compound & symmetry & case & experimental value & method & remark & result \\
\hline
ordered Hf$_{0.5}$Zr$_{0.5}$SeTe & P3m1, No. 156 & substitutional I impurity at the Se site (I$_{Se}$) (next to 3 Hf), 1/8 substitution & - & PBE+D3(BJ) & - & ΔE$_{sub}$ 0.30 eV \\
K2AgNbS4 & Fddd & - & - & MS2 & doubtful: it includes the strain energy of another functional's geometry & ΔE$_{f}$ -1.06 eV atom⁻¹ \\
tungsten silicide (WSi$_{2}$) & - & (110)-cut slab, roughly 11 Å in thickness, outermost W sites occupied by Mo & - & GGA-PBEsol & - & calculated E$_{gap}$ 0.00 eV \\
Sn-Pb compound SnPb$_{3}$ & Cm, No. 8 & - & - & GGA-PBE & - & D(E) averaged from about 0.4 eV below to about 0.4 eV above E$_{F}$ 0.299 states/eV per atom \\
zinc-blende CdSe(110) slab & F$\bar{4}$3m, No. 216 & t$_{film}$ = 6.6 Å & - & bond-order (force field) & - & surface formation energy 0.75 J/m2 \\
Pd-Ru compound PdRu$_{3}$ & Pm$\bar{3}$m, No. 221 & (111)-oriented surface, t$_{film}$ = 13.1 Å & - & GGA-PBE & - & E$_{vac}$ − E$_{F}$ 5.04 eV \\
SnSiO4 & - & (010) film, about 9 Å thick ({100} on the underlying tetragonal axes), with Se for the outermost O & - & PW91 & - & electron affinity 4.79 eV \\
ordered Hf$_{0.75}$Zr$_{0.25}$S$_{2}$ & P2/m, No. 10 & - & - & HSE06@PBE & - & calculated E$_{gap}$ 1.69 eV \\
α-cristobalite SiO2 & P41212 & (100) surface, 10.1 Å film & SiO2 (amorphous): ionisation energy = 9.4 eV & HSE06 & - & ionisation energy 8.92 eV \\
Ta-Ti-Al compound TaTiAl$_{8}$ & P2/m, No. 10 & substitutional Pb impurity at the Al site (Pb$_{Al}$) (site 1 of 4), 1/32 substitution & - & GGA-PBE & - & D(E) averaged from about 0.4 eV below to about 0.4 eV above E$_{F}$ 0.530 states/eV per atom \\
TiSn3O8 & P3m1 & - & - & rigid-ion Morse (force field) & - & V/N 27.5 Å^3/atom \\
copper chromium sulfide (CuCrS$_{2}$) & R3m, No. 160 & substitutional Al impurity at the Cr site (Al$_{Cr}$), 1/7 substitution & CuCrS2 (R3m): band gap = 0.83 eV (nanostructure, UV-vis-NIR absorption) & r²SCAN & doubtful & calculated largest E$_{g}$ near the Fermi energy 0.708 eV; calculated ε(lowest unoccupied) − ε(highest occupied) 0.708 eV \\
CdHgZn3S5 & R3m & Ga substituting for Zn (site 1 of 3), 16.7% Ga & - & r²SCAN & doubtful & total spin magnetic moment of the cell 0.103 Bohr magnetons; largest local spin magnetic moment μ$_{spin}$ 0.031 Bohr magnetons \\
scheelite-type BiAsO$_{4}$(001) slab & - & t$_{film}$ = 8.9 Å & - & HSE06@PBE & - & calculated E$_{gap}$ 3.89 eV \\
In$_{3}$Al$_{3}$PAs$_{5}$ & Pmm2, No. 25 & neutral As vacancy (V$_{As}$) (site 5 of 5), relative to the pure elements, supercell of 24 atoms & - & PBE+D3 & doubtful: it includes the strain energy of another functional's geometry & defect formation enthalpy ΔH$_{f}$ 3.85 eV \\
Ba$_{2}$WTeO$_{8}$ & I$\bar{4}$, No. 82 & - & - & TPSS & doubtful & hole effective mass (harmonic mean over directions) 4.275 mₑ \\
ordered Ta$_{0.5}$Nb$_{0.5}$P(100) slab & Imm2, No. 44 & t$_{film}$ = 9.9 Å & - & PET-OMat-S (machine-learned potential) & - & surface formation energy 2.57 J/m2 \\
skippenite (Bi$_{2}$Se$_{2}$Te) & - & ultrathin sheet, 3-layer & - & GGA-PBE & - & electron affinity 4.81 eV \\
lutetium scandium gallium oxide (LuScGa$_{2}$O$_{6}$) & P$\bar{3}$m1, No. 164 & - & - & GGA-PBE & doubtful: it includes the strain energy of another functional's geometry & ΔE$_{f}$ -2.62 eV atom⁻¹ \\
ordered In$_{0.5}$Ga$_{0.5}$P$_{0.25}$Sb$_{0.25}$As$_{0.5}$ & C2, No. 5 & - & - & GGA-PBE & - & ΔE$_{f}$ -0.24 eV atom⁻¹ \\
S phase (MgCuAl$_{2}$) & - & (001)-oriented surface, t$_{film}$ = 14.1 Å & - & GGA-PBEsol & - & average nearest-neighbor distance 2.524 Å; distance between the top and bottom atomic planes of the slab 13.31 Å; minimum distance between any two atoms 2.464 Å \\
GeSb2Se2Te2 & R3m & Ga substituting for Ge, 1 in 4 & - & r²SCAN+rVV10 & doubtful: it includes the strain energy of another functional's geometry & ΔE$_{sub}$ -0.18 eV \\
Co(111) slab & Fm$\bar{3}$m, No. 225 & t$_{film}$ = 18.0 Å & - & GGA-PBEsol & - & net magnetic moment μ 1.64 μ_B/atom \\
ordered Mg$_{0.5}$Zn$_{0.5}$Se & - & (11$\bar{2}$0)-cut slab, roughly 8 Å in thickness, outermost Se sites occupied by O & - & GGA-PBEsol & - & electron affinity 3.48 eV \\
LaB$_{4}$C$_{2}$ & P4/mmm, No. 123 & neutral La vacancy (V$_{La}$), supercell of 28 atoms & - & r²SCAN & - & D(E) averaged from about 0.4 eV below to about 0.4 eV above E$_{F}$ 0.226 states/eV per atom \\
TaNbN2 & Imm2 & (010) surface, 4.3 Å film & - & PET-OMat-S (machine-learned potential) & - & surface formation energy 3.12 J/m2 \\
PbSi$_{3}$C$_{3}$Sn & R3m, No. 160 & - & - & optB88-vdW & - & D(E) averaged from about 0.2 eV below to about 0.2 eV above E$_{F}$ 0.211 states/eV per atom \\
NiAs-type MgTe(10$\bar{1}$0) slab & - & t$_{film}$ = 10.9 Å & bulk MgTe (zincblende, F-43m): band gap = 3.4 eV (direct, low temperature) & PBE+D4 & - & calculated minimum direct band gap 1.637 eV \\
Heusler LuCu2In & Fm-3m & - & - & GGA-PBEsol & - & D(E) averaged from about 0.2 eV below to about 0.2 eV above E$_{F}$ 0.328 states/eV per atom; average electron speed at the Fermi level 7.237 10⁵ m/s \\
orthorhombic TiNiSi(001) slab & - & t$_{film}$ = 7.0 Å & - & GGA-PBE & - & average nearest-neighbor distance 2.395 Å; distance between the top and bottom atomic planes of the slab 5.701 Å; minimum distance between any two atoms 2.277 Å \\
ZrPtS$_{2}$Te$_{2}$ & Pm, No. 6 & - & - & r²SCAN & - & calculated E$_{gap}$ 0.00 eV \\
tantalum niobium tungsten carbide (TaNbWC$_{3}$) & Imm2, No. 44 & (010)-oriented surface, t$_{film}$ = 8.9 Å & - & RPBE & - & D(E) averaged from about 0.2 eV below to about 0.2 eV above E$_{F}$ 0.618 states/eV per atom \\